First-principles data

With PBE, we obtain for Si3Ge2Sn (Imm2) (+1% biaxial strain in the (001) plane) an elastic strain energy of 1.746 meV per atom and an average in-plane normal stress (+ tensile, − compressive) of 1.206 GPa.
With MACE-MPA-0 (machine-learned potential), we obtain for Al2NiCo (P2/m) ((010) plane strained biaxially by +1.5%) an elastic strain energy of 4.688 meV per atom and an average in-plane normal stress (+ tensile, − compressive) of 4.010 GPa.
Calculations on W3TaCN3 (Cm) with MS2 (remark: doubtful: it includes the strain energy of another functional's geometry) yield a ΔEf of 0.01 eV per atom.
Calculations on Al2Ta (P6/mmm) with PBE yield a theoretical density of 7.960 g/cc, a nearest-neighbor distance averaged over all atoms of 2.663 Å, an a-axis lattice constant of 4.504 Å, a unit cell dimension c of 2.790 Å and an average nearest-neighbor distance at the 3-coordinate Al site of 2.600 Å.
With PBE+D3(BJ), we obtain for SnSSe (P3m1) (at the lattice parameters of ZrSSe) a B0 of 44 GPa.
Calculations on NbP (P63/mmc) (started as NiAs type) with r2SCAN yield a density of states within about 0.2 eV of the Fermi energy of 0.389 states/eV per atom.
Calculations on TiGeSi (C2/c) (-1.6% biaxial strain in the (001) plane) with BLYP yield a computed electronic band gap of 0.00 eV.
With PET-MAD-S 1.6 (machine-learned potential), we obtain for zinc-blende ZnS (F-43m) a shear modulus (VRH average) of 33.93 GPa, a VRH-averaged elastic modulus E of 88.45 GPa, a C11 of 102.6 GPa, a C12 of 61.32 GPa and a C44 of 47.37 GPa. Experimentally, it has a shear modulus of 32.3 GPa (sphalerite), a Young's modulus of 87.6 GPa, a C11 of 104.6 GPa (single crystal, 300 K), a C12 of 62.7 GPa (zinc blende) and a C44 of 45 GPa (cubic, single crystal, 298 K, adiabatic).
With PBEsol, we obtain for Pd2Ni2SiGe3 (Pm) a density of states within about 0.2 eV of the Fermi energy of 0.303 states/eV per atom.
With GFN1-xTB (tight binding), we obtain for ordered Al0.75In0.25As (P-43m) (uniaxially strained by +0.5% along [110]) an elastic strain energy of 0.081 meV per atom and a uniaxial tensile stress (negative in compression) of 0.255 GPa.
With rev-vdW-DF2, we obtain for ScGe2SbSe5 (P3m1) (uniaxially strained by -1.5% along [1-100]) an a-axis lattice constant of 3.920 Å, a unit cell dimension c of 16.05 Å, a theoretical density of 5.444 g/cc, a nearest-neighbor distance averaged over all atoms of 2.725 Å, a minimum first-shell coordination distance d_min of Ge of 2.726 Å and a longest Ge–neighbour distance in the first coordination sphere of 2.898 Å.
With PET-OMat-S (machine-learned potential), we obtain for cubic perovskite NbSrO3 (Pm-3m) ((001) plane strained biaxially by -2.4%) an elastic strain energy of 19.18 meV per atom and an average in-plane normal stress (+ tensile, − compressive) of -9.833 GPa.